Rb₂KNaPb₄Sb₄ in #8 / PBEsol / average distance from K to its 7 nearest neighbors: 3.532 Å / average distance from Na to its 7 nearest neighbors: 3.468 Å
Sc₃RhNi₂ (110) surface in #123, 6.6 Å thick layer / r2SCAN / work function Φ: 3.82 eV
Ta6WC7 in C2/m, (100) surface, 9.8 Å film / HSE06 / N(E) within ~0.2 eV of EF: 0.296 states/eV per atom
Sr₂RuGa in #160, Al_Ga, with 14.3% aluminum / r2SCAN+D3(BJ)-ATM / N(E) within ~0.4 eV of EF: 0.651 states/eV per atom
CsKC₂ (010) surface in #62, 11.7 Å thick layer / HISS / E_vac − E_VBM: 4.53 eV
SrMg₄AgZn₂ in #166, neutral Mgᵢ, supercell of 32 atoms / SOGGA / N(E) within ~0.4 eV of EF: 0.424 states/eV per atom
Al₂₆TeP₂₇ in #216 / optPBE-vdW (remark: doubtful) / highest spin magnetic moment among all atomic sites: 0.037 Bohr magnetons
Ti₁₀CuSb₅ in #5 / LDA / N(E) within ~0.4 eV of EF: 1.000 states/eV per atom
Sr2AuAg3Al4 in C222, In substituting for Al (site 2 of 3), 1 in 12 / r2SCAN / ΔE_sub: -0.16 eV
Pd₂Ge in #157, Ga_Pd (11-fold site), 1 of 18 replaced / HSE06 / N(E) within ~0.4 eV of EF: 0.164 states/eV per atom
MgLa₂Co₂ (010) surface in #71, 8.6 Å thick layer / rMS-RPBEl / N(E) within ~0.2 eV of EF: 1.067 states/eV per atom
SrIrNiZn (11-20) surface in #160, 4.2 Å thick layer / HSE06 / work function Φ: 3.82 eV
Ti₂NbCN₂ in #139 / PET-MAD-S 1.6 (machine-learned potential) / formation energy from the elements: -1.51 eV per atom
Hf₂ZrTiS₈ in #156, neutral Vac_S (site 5 of 8), 36-atom cell, μi = μi(pure element) / r2SCAN+D3(BJ) / ΔEf: 4.47 eV
Mg3HfTi2N6 in C2/m, (010) surface, 13.8 Å film / HSE06 / E_vac − E_VBM: 4.99 eV
ZrTiPd2Cu2In2 in P-4m2, Ge substituting for In (14-fold site), 1 in 8 / PBEsol / N(E) within ~0.4 eV of EF: 0.414 states/eV per atom
Hf₂Ta₃Ge₄ in #14, Zn_Ge (next to 1 Ge, 4 Hf and 4 Ta), 1 of 16 replaced / PET-OMat-S (machine-learned potential) / ΔE_sub: 0.58 eV
Th₅Pb₄ in #193 / HSE06 / N(E) within ~0.4 eV of EF: 0.601 states/eV per atom
ZrTeSe₄ in #12 / rVV10 / directionally averaged hole effective mass (harmonic mean): 0.131 m₀ / Hill-averaged shear modulus GH: 20.28 GPa / Hill Young's modulus EH: 50.62 GPa / ν (Hill average): 0.248
ZrTi₂Nb₂N₅ in #107 / r2SCAN / lattice constant a: 3.096 Å / lattice parameter c: 22.09 Å
Mg₃RhCu₂ in #123 / PET-OMAD-S (machine-learned potential) / formation energy from the elements: -0.20 eV per atom
Mg2ZnO3 in Cmmm / r2SCAN+D3(BJ) / theoretical maximum bandgap in the neighbourhood of the Fermi energy: 3.005 eV / theoretical gap between the highest occupied and lowest unoccupied levels: 3.005 eV
Sr₂SiO₄ (strontium orthosilicate) in #11, (100) facet, 10.4 Å thick layer / HISS / theoretical minimum direct band gap: 5.412 eV
MgCd₂Zn₂O₅ in #119 / r2SCAN / lattice constant a: 3.338 Å / lattice parameter c: 24.11 Å
OsAl2 in I4/mmm, (001) surface, 8.3 Å film / WC / work function Φ: 3.15 eV
MgZr₄Zn in #123, Sc_Zr (next to 4 Mg and 8 Zr), 1 of 16 replaced / PBEsol / lattice constant a: 3.162 Å / lattice parameter c: 12.65 Å / ⟨d⟩ from the doped site to its 12 NNs: 3.176 Å / atomic volume change ΔΩ/Ω0: 1.301 %
UTcC₂ (001) surface in #62, 5.5 Å thick layer / HSEsol / work function Φ: 5.01 eV
Sr3Ir4Sn4 in I-42m, neutral H interstitial, 33-atom cell, from the pure elements / vdW-DF-C09 (remark: doubtful: it includes the strain energy of another functional's geometry) / ΔEf: -0.24 eV
Ca₂Au₈Sn in #2 / PBEsol / N(E) within ~0.4 eV of EF: 0.337 states/eV per atom
Au3Cu2Zn3 in P-62m / PET-OMat-S (machine-learned potential) / C44: 38.85 GPa / ν (Hill average): 0.360 / polycrystalline P-wave velocity: 3.612 km s⁻¹ / polycrystalline shear wave velocity: 1.690 km s⁻¹ / Debye temperature from elastic constants: 225.4 K
SrZrN₂ in #166 / r2SCAN / lattice constant a: 3.377 Å / lattice parameter c: 17.77 Å [expt.: a = 3.373, c = 17.676 Å (powder X-ray diffraction)]
SnGe₃RuP₄ in #1 / LDA (remark: doubtful: it includes the strain energy of another functional's geometry) / formation energy from the elements: -0.18 eV per atom